DFT results

crystal  symmetry  case  theory  remark  result  observed
tetragonal cesium copper fluoride CsCuF3  I4/mcm, tetragonal  -  GGA-PBEsol  without LO-TO splitting  highest zone-center phonon frequency 531 cm-1  -
orthorhombic Hf-Ta-W compound HfTa5W6  Immm, orthorhombic  -  HISS  -  density of states within about 0.4 eV of the Fermi level 0.739 states/eV per atom  -
cubic Co-Cu-Al compound CoCuAl  F-43m, cubic  -  AM05  -  density of states within about 0.4 eV of the Fermi level 1.129 states/eV per atom  -
Ti2Sn2SSe7  Cm  sheet, 1 layer  r²SCAN  -  work function 5.98 eV  -
monoclinic titanium gallium germanide Ti4GaGe7  C2, monoclinic  substitutional lead on the germanium site (Pb_Ge) (site 1 of 5), 1 in every 28 substituted  r²SCAN  -  density of states within about 0.4 eV of the Fermi level 0.285 states/eV per atom  -
NbRh3  Pm-3m  (111) surface, 4.4 Å film  DFT-LDA  -  density of states within about 0.2 eV of the Fermi level 1.168 states/eV per atom  -
hexagonal lanthanum palladium phosphide LaPdP (11-20) surface  P6_3/mmc, hexagonal  8.5 Å thick  HSE  doubtful: it includes the strain energy of another functional's geometry  surface energy 1.25 J/m2  -
monoclinic ordered WGe0.5Si1.5  P2_1/m, monoclinic  neutral germanium vacancy defect (Vac_Ge), pure-element reservoirs, 24-atom supercell  GGA-PBEsol  -  formation energy 2.16 eV  -
rhombohedral ordered Y3Sc0.5Ga0.5N4  R-3m, rhombohedral  neutral hydrogen interstitial defect (H_i), pure-element reservoirs, 48-atom supercell  optPBE-vdW  doubtful: it includes the strain energy of another functional's geometry  formation energy 0.49 eV  -
trigonal Mg-Rh-Ag compound Mg6RhAg2  P-3m1, trigonal  -  PET-MAD-S 1.6 (machine-learned potential)  -  formation energy -0.21 eV/atom  -
trigonal Sc-Ti-Ir compound ScTiIr  P31m, trigonal  substitutional tungsten on the titanium site (W_Ti), 1 in every 9 substituted  vdW-DF-cx  doubtful: it includes the strain energy of another functional's geometry  substitution energy 1.07 eV  -
tetragonal Ca-Zn compound CaZn11  I4_1/amd, tetragonal  -  HSE  -  density of states within about 0.4 eV of the Fermi level 0.164 states/eV per atom  -
monoclinic Au3InSbBi  P2_1/m, monoclinic  -  HLE17  -  density of states within about 0.4 eV of the Fermi level 0.416 states/eV per atom  -
rhombohedral ordered AlP0.5Sb0.5  R3m, rhombohedral  substitutional bismuth on the antimony site (Bi_Sb) (site 2 of 2), 1 in every 8 substituted  TASK  -  calculated widest gap near the Fermi level 1.051 eV; calculated gap between filled and empty levels 1.051 eV  -
orthorhombic Fe-Ga compound Fe3Ga  Cmcm, orthorhombic  -  GGA-PBEsol  -  density of states within about 0.4 eV of the Fermi level 0.832 states/eV per atom; spin polarisation near the Fermi level -4.27 %; largest spin moment on one atom 2.152 μB  Fe3Ga (Fm-3m): ordered moment 2.5 μB (for Fe)
tetragonal Ca-Y-Pt compound CaYPt2  P4/mmm, tetragonal  neutral calcium vacancy defect (Vac_Ca), calculated in a cell of 32 atoms  r²SCAN  -  density of states within about 0.4 eV of the Fermi level 0.377 states/eV per atom  -
orthorhombic sodium copper fluoride NaCuF3  Pnma, orthorhombic  -  DFT-LDA  -  largest spin moment on one atom 0.000 μB  -
Zn3S2Se  P3m1  As substituting for Se, 1 in 4  GGA-PBEsol  -  substitution energy 1.88 eV  -
perovskite KNiF3  Pm-3m  Sr substituting for K, 1 in 6  DFT-LDA  doubtful  net spin moment of the cell 0.001 μB; largest spin moment on one atom 1.367 μB  -
cubic Ti-W-Mn compound TiW2Mn (110) surface  F-43m, cubic  4.3 Å thick  optB86b-vdW  doubtful: it includes the strain energy of another functional's geometry  surface energy 3.03 J/m2  -
monoclinic hafnium tantalum niobium carbide Hf3Ta4NbC8  Cm, monoclinic  neutral tantalum vacancy defect (Vac_Ta) (site 4 of 4), pure-element reservoirs, 48-atom supercell  MACE-MPA-0 (machine-learned potential)  -  formation energy 4.32 eV  -
monoclinic Ta-Nb compound Ta2Nb7  C2/m, monoclinic  substitutional hafnium on the niobium site (Hf_Nb) (site 1 of 4), 1 in every 28 substituted  HSE  -  density of states within about 0.4 eV of the Fermi level 1.102 states/eV per atom  -
hexagonal Ti-Zn-Ga compound TiZnGa  P-6m2, hexagonal  -  PET-OMat-S (machine-learned potential)  -  bulk modulus 109 GPa  -
orthorhombic Au-In compound AuIn (001) surface  Cmcm, orthorhombic  6.4 Å thick  r²SCAN  -  work function 4.32 eV  -
Ca-Pd-Bi compound CaPdBi  -  (110) film, t ≈ 7 Å, outermost Ca atoms replaced with Sr  GGA-PBEsol  -  mean distance to the nearest neighbour 2.830 Å; height between the outermost atoms 5.234 Å; distance from a replaced site to the nearest atom of the rest of the film 3.013 Å  -
monoclinic Y-Sc-Cd-In compound Y2Sc2CdIn11  Cm, monoclinic  dopants close together  r2SCAN+SOC  doubtful: the reference from which the result counts may be unsound  interaction energy of the pair (negative for attraction) -0.099 eV  -
monoclinic Au-In compound Au8In3  C2/m, monoclinic  neutral gold vacancy defect (Vac_Au) (site 4 of 4), 33-atom host supercell, In-rich regime  GGA-PBEsol  -  formation energy 0.07 eV  -
ζ-Cu10Sn3  P6_3/m, hexagonal  substitutional gold on the copper site (Au_Cu) (site 1 of 4), 1 in every 20 substituted  PET-OMat-S (machine-learned potential)  -  substitution energy -0.15 eV  -
monoclinic Ti-Mo compound TiMo8 (010) surface  C2/m, monoclinic  6.6 Å thick  GGA-PBEsol  -  surface energy 3.17 J/m2  -
tetragonal zirconium titanium silicide ZrTiSi (001) surface  I4/mmm, tetragonal  22.0 Å thick  r2SCAN+SOC  -  density of states within about 0.2 eV of the Fermi level 1.005 states/eV per atom  -
monoclinic Pd-Cu compound PdCu4 (010) surface  C2/m, monoclinic  5.5 Å thick  GGA-PBEsol  -  surface energy 1.84 J/m2  -
orthorhombic Ni-In compound NiIn2 (010) surface  Fddd, orthorhombic  7.0 Å thick  r²SCAN  -  density of states within about 0.2 eV of the Fermi level 0.536 states/eV per atom  -